DFT results

Ga2CrTeO8 (space group Cmmm) by PBEsol (remark: doubtful: the cell isn't fully relaxed) => volume 10.3 Å³ per atom
Ta-V-In compound Ta3V3In2 (space group I4mm) by HSE06 => volume 17.0 Å³ per atom
TaNb5N6 (space group R3) by r2SCAN => volume 13.1 Å³ per atom
copper nickel aluminum silicide Cu2Ni2Al5Si3 (space group Fmm2) by PET-OMat-S (machine-learned potential) => volume 14.7 Å³ per atom
Fe-Co-Pd-Pt compound Fe5CoPd3Pt (space group Pmm2) by PBEsol => volume 12.8 Å³ per atom
Pt-Ni compound PtNi (space group Pmmn), -1% [001] uniaxial strain by PBEsol => volume 12.9 Å³ per atom
Ir-Ag-Cu compound IrAgCu2 (space group P2/m) by PBEsol => volume 13.5 Å³ per atom
InB6Sb7 (space group R3) by HSE06 => volume 19.8 Å³ per atom
niobium cobalt tin antimonide Nb8Co4SnSb3 (space group Cm), -2.4% equibiaxial strain in (100) by HSE06 (remark: doubtful: the cell's symmetry or starting geometry may have kept it from a lower structure) => volume 17.1 Å³ per atom
sodium lithium copper silicide Na2LiCu3Si6 (space group R32) by PBEsol => volume 21.1 Å³ per atom
lead tin zinc telluride PbSn2ZnTe4 (space group P4mm) by SOGGA => volume 29.2 Å³ per atom
thallium manganese fluoride (space group Pm-3m) by PBEsol => volume 14.9 Å³ per atom
CoPdNi2Si4 (space group Pm), -3% biaxial strain in the (001) plane by r2SCAN => volume 12.1 Å³ per atom
HfO3 (space group Cmcm), +1% biaxial strain in the (010) plane by MACE-MPA-0+D3(BJ) (machine-learned potential) => volume 12.8 Å³ per atom
C2H6Cd (space group P21/c) by rev-vdW-DF2 => volume 10.8 Å³ per atom; vs measured: volume 11.16 Å³/atom (150 K, diffraction)
CeRuSbO (space group P4/nmm) by PBEsol => volume 18.1 Å³ per atom
sodium tin molybdenum nitride Na2SnMoN4 (space group I-4) by PET-OMat-S (machine-learned potential) => volume 15.8 Å³ per atom
Fe-Ag-Ga compound Fe2AgGa3 (space group P4/mmm) by HSE03 (remark: doubtful: it relaxed to a cell whose proportions differ from the given one's by over 8%) => volume 15.0 Å³ per atom
In5GaP4Sb2 (space group Pm) by PBEsol => volume 27.3 Å³ per atom
SiSb2Te4 (space group R-3m), R-3m ordered phase, 40% dissimilar pairs by rev-vdW-DF2 => volume 30.3 Å³ per atom
platinum niobium selenide PtNb2Se6 (space group C2/m), at 2 GPa by rev-vdW-DF2 => volume 21.0 Å³ per atom
Mg-Cd-Ag-Cu compound Mg2Cd3AgCu2 (space group C222) by SevenNet-l3i5 (machine-learned potential) => volume 17.9 Å³ per atom
CdPb4Se5 (space group I4/mmm), -1% biaxial strain in the (110) plane by HSE06 => volume 27.9 Å³ per atom
germanium diselenide (space group I-42d) by PBEsol => volume 26.7 Å³ per atom
barium zirconium titanium oxide Ba3ZrTi2O9 (space group Amm2), +1% equibiaxial strain in (001) by PET-OMat-S+D3(BJ) (machine-learned potential) => volume 13.8 Å³ per atom
Sb4Te2S (space group R-3m) by r2SCAN+D3(BJ)-ATM => volume 30.6 Å³ per atom
scandium nickel aluminum oxide Sc2NiAlO6 (space group R3) by SevenNet-l3i5 (machine-learned potential) => volume 10.5 Å³ per atom
Ge3Sn3S4Se2 (space group C2/m) by PBEsol => volume 22.1 Å³ per atom
K4CdCl6 (space group R-3c), -1.5% biaxial strain in the (0001) plane by MACE-MPA-0 (machine-learned potential) => volume 29.8 Å³ per atom; vs measured: unstrained K4CdCl6 (R-3c): volume 28.19 Å³/atom (diffraction)
Li-Zr-Pd compound LiZrPd2 (space group P6_3/mmc) by PBEsol => volume 16.2 Å³ per atom
AlGaS2Te (space group Imm2) by r2SCAN => volume 25.8 Å³ per atom
Y8C2BiPb3 (space group Amm2) by r2SCAN => volume 26.6 Å³ per atom